CoMoP (P-62m, hexagonal) / HSE06 hybrid DFT / computed band gap 0.0 eV
Sr2ZnCdC4N8 (Amm2) / Hartree-Fock / computed band gap 10.6 eV
orthorhombic InYO3, at 3 GPa / HSE06 hybrid DFT / computed band gap 4.4 eV [expt.: InYO3 (P63cm) at ambient pressure: band gap 3.8 eV (powder, diffuse reflectance edge)]
SrPb2S3 (P-3m1, trigonal) / DD-RSH-CAM / computed band gap 1.8 eV
PdTa (P4/nmm, tetragonal), -0.8% strain applied along the [100] axis / PBEsol+DMFT / computed band gap 0.0 eV
MgY2Cu (P4/mmm), on the lattice of MgY2Ag / HISS / computed band gap 0.0 eV
Al2Pt4TiSc (P4/mmm, tetragonal) / r²SCAN+rVV10 / computed band gap 0.0 eV
AlGaIn2As4 (I-4, tetragonal) / DFT-LDA (remark: doubtful: the result may owe much to the strain of another method's geometry) / computed band gap 0.2 eV